Computed values

[r²SCAN+U (on a learned potential's structures, which DFT didn't relax again where its forces were small, with any size correction from that potential's own relaxations)] Sr2V3O9 in Cc: lowest energy barrier for long-range migration of interstitial H = 0.624 eV
[DFT (r2SCAN)] Nb12RuBi3O36 in P1 (remark: the magnetic order is undecided): magnetization M = 0.10 μ_B/atom
[r²SCAN+U+rVV10] VTiLiO4 in Imma: volumetric mass density = 3.88 g/cc, energy above the convex hull of competing phases = 7 meV atom⁻¹
[DFT (r2SCAN)] Zn2ZrHf in Fm-3m: rigidity modulus = 53 GPa, modulus of elasticity = 140 GPa
[RPBE] Al3Ru4Ti(001) in I4/mmm: surface formation energy = 2.35 J/m^2
[DFT (r2SCAN)] Ba6La2Fe4O15 in Cc: B_0 = 87 GPa
[hybrid DFT (HSE06)] TaCu2TlS4 in Ama2: calculated E_gap = 2.75 eV
[hybrid DFT (HSE06)] Ca(N3)2 in Fddd: calculated E_gap = 4.77 eV
[r²SCAN+rVV10] HgCsSbSe3(132) in Cmc21 (remark: perhaps lowered by a distortion): surface formation energy = 0.31 J/m^2
[r²SCAN+D4] laitakarite (Bi4Se3) in R-3m: magnetization M = 0.00 μ_B/atom
[GW (G₀W₀@r²SCAN)] HgAg2SiTeSe3 in Cm, start: r²SCAN: calculated E_gap = 0.87 eV
[DFT (r2SCAN)] TlLuTe2 in R-3m, (0001) surface (remark: may be polar): surface formation energy = 0.59 J/m^2
[hybrid DFT (HSE06)] CrHoO4Br in C2/m (remark: 4f levels left out): calculated smallest direct gap = 1.46 eV, calculated E_g (with SOC) = 1.21 eV
[DFT (r2SCAN)] Cs2CaBr4 in I4/mmm: mean atomic volume = 41.6 Å^3/atom
[DFT (r2SCAN)] orthorhombic MnP in Pnma: calculated E_gap = 0.00 eV; vs experiment: band gap = 0 eV (a metal, no gap)
[r²SCAN+U] V4RaO10 in P-1: volumetric mass density = 4.74 g/cc, energy above the convex hull of competing phases = 30 meV atom⁻¹